orthorhombic ordered W<sub>0.25</sub>Mo<sub>0.75</sub> (space group Cmmm) by DFT-PBEsol => volume 15.5 Å^3/atom
orthorhombic Ba<sub>2</sub>AlNbO<sub>6</sub> (space group Pmm2) by TPSS => volume 13.1 Å^3/atom
orthorhombic InSe (space group Pnnm) by r2SCAN+D3(BJ) => volume 26.3 Å^3/atom
tetragonal Tl<sub>2</sub>SnCl<sub>6</sub> (space group I4/mmm) by DFT-PBEsol => volume 26.8 Å^3/atom; vs measured: Tl2SnCl6 (Fm-3m): volume 27.53 Å³/atom (diffraction)
orthorhombic Mo<sub>4</sub>Ag (space group Fmmm) by EAM (force field) => volume 16.1 Å^3/atom
trigonal Mg<sub>3</sub>Sn<sub>2</sub>SiN<sub>6</sub> (space group P31m) by DFT-PBE => volume 13.1 Å^3/atom
cubic ordered CdSe<sub>0.75</sub>S<sub>0.25</sub> (space group P-43m) by Stillinger-Weber (force field) => volume 27.0 Å^3/atom
cubic ordered GaAs<sub>0.25</sub>P<sub>0.75</sub> (space group P-43m) by DFT (LDA) => volume 20.3 Å^3/atom
WMoSi4 (space group Pmmn) by PET-OMat-S (machine-learned potential) => volume 13.6 Å^3/atom
KSbO3 (space group R-3) by DFT-PBEsol => volume 15.5 Å^3/atom; vs measured: volume 15.11 Å³/atom (diffraction)
Ba2SnTiO6 (space group P4/mmm) by DFT-PBEsol => volume 13.4 Å^3/atom
orthorhombic ordered Sc<sub>0.5</sub>In<sub>0.5</sub>N (space group Pmmn) by DFT-PBE => volume 12.3 Å^3/atom
tetragonal CaYAsS (space group P4/mmm) by DFT-PBEsol => volume 23.1 Å^3/atom
tetragonal LuVSe<sub>4</sub> (space group I4<sub>1</sub>/amd) by DFT-PBEsol => volume 25.9 Å^3/atom
cubic SnS<sub>2</sub> (space group Fd-3m) by PET-OMat-S (machine-learned potential) => volume 24.2 Å^3/atom
cubic BeCo<sub>2</sub>Si (space group Fm-3m) by DFT-PBEsol => volume 9.3 Å^3/atom
rhombohedral ZnSiP<sub>2</sub> (space group R3m) by PET-MAD-S 1.6 (machine-learned potential) => volume 19.1 Å^3/atom
Hf4ZrSe10 (space group C2/m) by r2SCAN+D3(BJ) => volume 25.2 Å^3/atom
hexagonal In<sub>2</sub>SbCl (space group P-6m2) by rev-vdW-DF2 => volume 39.1 Å^3/atom
TaNb3O10 (space group Pm) by SevenNet-0 (machine-learned potential) => volume 18.8 Å^3/atom
orthorhombic GaAl<sub>2</sub>Sb<sub>3</sub> (space group Imm2) by DFT-PBEsol => volume 29.1 Å^3/atom
AuCd-type MoPt by PET-OMat-S (machine-learned potential) => volume 15.4 Å^3/atom
CoAl7 (space group P2/m) by DFT-PBEsol => volume 14.8 Å^3/atom
Y4P2Se2S (space group P-42m) by DFT-PBE => volume 31.2 Å^3/atom